formula; symmetry; system; theory; remark; result; lab value
BeGa2O4; R-3; -; r2SCAN; -; "density 4.54 g/cm³; energy above competing phases 14 meV/atom; cohesive energy 5.30 eV/atom"; -
RbNaO; P4/nmm, tetragonal; -; r²SCAN+rVV10; -; "change of the mean refractive index with pressure -0.14 10⁻³ per GPa; largest stress-optic coefficient 7.8 per TPa; largest acousto-optic figure of merit for longitudinal sound 0.67 10⁻¹⁵ s³/kg; largest Brillouin figure n⁷p²/ρv 22.8 10⁻⁹ m² s/kg"; -
SrCd4; Imma, orthorhombic; -; r2SCAN; -; "width of the hyperbolic range of photon energy 0.00 eV; chroma C* 2; lightness L* 91; redness a* 0.00; yellowness b* 2; least plasma energy over polarisations 5.25 eV"; -
YbCu2Ge2; I4/mmm; -; r2SCAN; -; volume 16.8 Å³ per atom; -
CsYZnTe3; R3m, rhombohedral; temperature: 300; Boltzmann equation in PET-MAD, on a structure that the potential relaxed and DFT didn't; -; "share of the lattice thermal conductivity that is tunnelling between modes at 300 K by the Boltzmann equation in a learned potential 4 %; share of the heat-carrying phonons' scattering that is by four-phonon collisions at 300 K by the Boltzmann equation in a learned potential 10 %; free path beyond which half of the heat is carried at 300 K by the Boltzmann equation in a learned potential 20.0 nm"; -
defect chalcopyrite HgGa2Se4; I-4; -; r2SCAN; -; calculated band gap 1.40 eV; band gap = 1.95 eV (defect chalcopyrite, 298 K)
Tl2YSbS4; R-3m; -; r2SCAN; -; mean electron effective mass 0.29 electron masses; -
CsBiTe; P4/nmm, tetragonal; -; HSE06; -; calculated band gap 0.00 eV; -
HfPtSi; F-43m, cubic; -; r2SCAN; -; volume 18.6 Å³ per atom; HfPtSi (Pnma): volume = 15.91 Å³/atom (diffraction)
Ti3O4F2; P4/mmm; wavelength: 633, thickness: 10; PBEsol, from the optical spectrum; -; plasma energy of the free electrons 4.47 eV; -
beta-NaFeO2-type magnesium silicon nitride; -; -; r²SCAN+rVV10; -; "shear modulus 113 GPa; Young's modulus 283 GPa"; shear modulus = 113 GPa (powder), Young's modulus = 281 GPa (ceramic)
copper indium ditelluride; I-42d, tetragonal; -; HSE06; -; "calculated least direct gap 1.04 eV; density 5.89 g/cm³; energy above competing phases -66 meV/atom"; band gap = 1.06 eV, density = 6.1 g/cm³ (chalcopyrite)
LiAlS4; P21/c, monoclinic; -; r2SCAN; -; "density 2.55 g/cm³; energy above competing phases 112 meV/atom; cohesive energy 3.70 eV/atom"; -
HgNiS2; P21/c; -; r²SCAN+rVV10; -; "lowest optical vibration at Γ 48 cm⁻¹; highest vibration at Γ, with the longitudinal shift 378 cm⁻¹"; -
LiMnSb; P63mc, hexagonal; -; r²SCAN+rVV10, averaged at 300 K; -; mean hole mass 1.19 mₑ; -
lead bromide chloride; P21/m, monoclinic; -; r2SCAN; -; calculated band gap 3.46 eV; -
BaAgP; P63/mmc, hexagonal; -; PBEsol; -; formation energy -0.78 eV per atom; -
Ni3InGa2; P6/mmm, hexagonal; -; phonons alone in r²SCAN, at 300 K; -; mean free path of electrons at 300 K in r2SCAN 12.7 nm; -
gallium monophosphide; -; gap: HSE06, wavelength: 589, thickness: 500; r²SCAN with independent particles and HSE06's gap; -; "spread of the onset of absorption between polarisations 0.00 eV; absorption coefficient at 589 nm 0.00 per μm; limiting solar efficiency of a film 500 nm thick 4.8 %; electronic permittivity by independent particles 8.84"; electronic permittivity = 9 (zincblende, 298 K)
Li2MgAu3; P4/mmm, tetragonal; -; r2SCAN; -; volume 15.7 Å³ per atom; -
Rb2InSbO3; R3m, rhombohedral; -; HSE06 with spin-orbit coupling; -; "excess of the least direct gap over the band gap by HSE06 with spin-orbit coupling 0.00 eV; narrowing of HSE06's band gap by spin-orbit coupling 0.09 eV"; -
RbInBr2; Amm2, orthorhombic; -; r²SCAN+rVV10; -; net magnetic moment 0.00 μB per atom; -
LaBiOS2; P21/m, monoclinic; -; rev-vdW-DF2; -; net magnetic moment 0.00 μB per atom; -
KNa2Nb3O9; P3c1, trigonal; -; r²SCAN+rVV10; without LO-TO splitting; highest zone-center phonon frequency 925 cm⁻¹; -